Calculations on Pb2AlNbO6 (Fm-3m) with DD-r2SCANH yield a computed direct band gap of 4.115 eV.
Calculations on ZnIn2Se4 (R3m) with revPBE0 yield a computed bandgap energy of 1.44 eV. When ZnIn2Se4 (I-4) is measured, the band gap is 1.82 eV.
With optPBE-vdW, we obtain for SrCrO2 (P4/mmm) (under biaxial strain of +1% in the (100) plane) a net magnetic moment μ of 0.00 Bohr magnetons per atom.
Calculations on Mn2Co3Ni5 (P4/mmm) with optPBE-vdW yield a DOS within ~0.2 eV of E_F of 1.317 states/eV per atom, a spin polarization P close to the Fermi level of -17.34 % and a highest spin magnetic moment among all atomic sites of 1.705 Bohr magnetons.
With DFT (PBEsol), we obtain for LaAuZnSb2 (P3m1) an average volume per atom of 26.8 Å^3/atom.
Calculations on CuAuSn (R-3m) with r2SCAN meta-GGA yield an average volume per atom of 19.1 Å^3/atom.
Calculations on MnFe4Pt3Ni4 (Pmmm) with MACE-MPA-0 (machine-learned potential) yield a Hill-averaged shear modulus G_H of 88.49 GPa, an isotropic Young's modulus in the Voigt–Reuss–Hill (VRH) scheme of 229.1 GPa, a polycrystalline Poisson's ratio ν (Hill average) of 0.295, an isotropic aggregate V_P of 5.075 km/s, a S-wave velocity of the polycrystalline material of 2.738 km/s and a Debye temperature from elastic constants of 388.2 K.
Calculations on ZnAs2 (P-3m1) with HSE06 hybrid DFT yield a DOS within ~0.2 eV of E_F of 0.303 states/eV per atom and a mean Fermi velocity ⟨v_F⟩ of 10.42 10⁵ m/s.
Calculations on C4H8N2O2Se (P-1) (under biaxial strain of +0.5% in the (010) plane) with HSE06+D3 (remark: doubtful) yield a m_e* of 3.20 m0.
Calculations on In2Al2As3Sb (R3m) (lattice fixed to that of In2Al2P3Sb) with r2SCAN meta-GGA yield a computed direct band gap of 0.309 eV.
With LAK, we obtain for BiCrCl6 (C2) a computed bandgap energy of 2.29 eV.
Calculations on KMnCl3 (Pm-3m) (under biaxial strain of -3% in the (111) plane) with PBEsol+SOC yield a highest spin magnetic moment among all atomic sites of 4.303 Bohr magnetons and a maximum absolute m_orb over all atomic sites of 0.004 Bohr magnetons. When unstrained KMnCl3 (orthorhombic, Pnma) is measured, the ordered moment is 3.78 μB (for Mn, 1.4 K).
Calculations on CoIn6 (P4/mmm) (uniaxial strain ε = -2% along [100]) with HSE06 hybrid DFT yield a DOS within ~0.2 eV of E_F of 0.489 states/eV per atom, a strain energy of 2.316 meV per atom and a uniaxial stress σ (positive in tension) of -1.467 GPa.
Calculations on Ca2PI (P3m1) with PET-OMat-S+D3(BJ) (machine-learned potential) yield an average volume per atom of 31.7 Å^3/atom. In the lab, Ca2PI (R-3m) shows a volume of 29.75 Å³/atom (diffraction).
Calculations on Ta2PdPtGe2 (Pmc2_1) with r2SCAN meta-GGA yield a DOS within ~0.4 eV of E_F of 0.497 states/eV per atom.
Calculations on a 2D slab of Sb4SSeTe4 (uniaxial strain of +1% parallel to the shortest primitive vector) with DFT (PBEsol) yield a m_e* of 0.11 m0.